Computed values

According to MACE-MPA-0 (machine-learned potential), Ca$_3$VCAs$_2$ in P$\bar{6}$m2, no. 187 has a volume of 21.9 Å³/atom.

At the MACE-MPA-0 (machine-learned potential) level, CoRu in P2/m, no. 10 shows a shear modulus (Hill average) of 142.6 GPa, a Young's modulus (Hill average) of 359.3 GPa, a Poisson's ratio (Hill average) of 0.260, a longitudinal speed of sound in a polycrystal of 6.426 km/s, a transverse speed of sound in a polycrystal of 3.661 km/s and an elastic Debye temperature of 522.2 K.

According to LDA, ordered Ge$_{0.5}$Sn$_{0.5}$F$_2$ in P4/nmm, no. 129 has a volume of 14.0 Å³/atom.

According to PBEsol, GeSi4 in R3m has a lattice constant a of 3.874 Å, a lattice constant c of 47.38 Å, a density of 2.993 g/cm³, a mean distance to the nearest neighbour of 2.360 Å, a shortest distance from Si to its first shell of neighbours of 2.348 Å and a longest distance from Si to its first shell of neighbours of 2.400 Å.

At the PBE level, ordered W$_{0.5}$Mo$_{0.5}$N in P3m1, no. 156 (+2% (10$\bar{1}$0) biaxial strain, out-of-plane dimension fixed) shows a mean distance to the nearest neighbour of 2.039 Å, a shortest distance from Mo to its first shell of neighbours of 2.056 Å and a longest distance from Mo to its first shell of neighbours of 2.091 Å.

At the SevenNet-0 (machine-learned potential) level, LuF3 in P-3m1 (-1.2% uniaxial strain along [0001]) (remark: without LO-TO splitting) shows a top optical phonon of 445 cm-1. Experiment gives unstrained LuF3 (Pnma) a highest zone-centre phonon of 528 cm⁻¹ (295 K, polarized Raman).

According to r2SCAN, Hf$_4$Ta$_2$CN$_5$ in P$\bar{3}$m1, no. 164 has a density of states within about 0.4 eV of the Fermi level of 0.217 states/eV per atom.

At the PBEsol level, Fe2CoNi in P4/mmm (+4.5% shear strain between [001] and [100]) (remark: doubtful) shows a net moment of 1.94 μB/atom.

According to revPBE, a 2D sheet of FeVSe$_2$Te$_2$ (remark: doubtful) has a density of states within about 0.2 eV of the Fermi level of 0.331 states/eV per atom.

At the revTPSS level, Nb2O5 in Pmm2 shows a theoretical smallest direct gap of 2.186 eV. Experimentally, Nb2O5 (orthorhombic, Pbam) has a band gap of 3.5 eV.

According to SevenNet-0 (machine-learned potential), LiLaPbP$_2$ in Pmmm, no. 47 has an energy of formation of -0.71 eV/atom.

According to PBE, Ta$_2$O$_5$ in Cmmm, no. 65 (+3% uniaxial deformation along [100], cell otherwise fixed) has a theoretical smallest direct gap of 2.724 eV. When unstrained Ta2O5 (Amm2) is measured, the band gap is 4.0 eV (powder, diffuse reflectance).

At the r2SCAN+D3(BJ) level, ordered Sb$_2$Se$_{0.5}$Te$_{2.5}$ in P1, no. 1 (+2% (100) biaxial strain) shows a lattice constant a of 4.203 Å, a lattice constant b of 7.482 Å, a lattice constant c of 10.73 Å, a density of 6.104 g/cm³, a mean distance to the nearest neighbour of 2.953 Å and a shortest distance from Sb to its first shell of neighbours of 2.769 Å.

According to r2SCAN, rhombohedral Sb in R$\bar{3}$m, no. 166 (remark: doubtful) has a density of states within about 0.4 eV of the Fermi level of 0.127 states/eV per atom.

According to PBE, PbSnO$_3$ in Amm2, no. 38 has a volume of 14.7 Å³/atom. In experiments on PbSnO3 (Fd-3m), the volume is 15.39 Å³/atom (diffraction).

At the r2SCAN+D3(BJ) level, WReS$_2$Se$_2$ in P$\bar{6}$m2, no. 187 (+1.5% (0001) biaxial strain) shows a lattice constant a of 3.236 Å, a lattice constant c of 12.66 Å, a density of 8.560 g/cm³, a mean distance to the nearest neighbour of 2.469 Å, a shortest distance from W to its first shell of neighbours of 2.422 Å and a longest distance from W to its first shell of neighbours of 2.422 Å.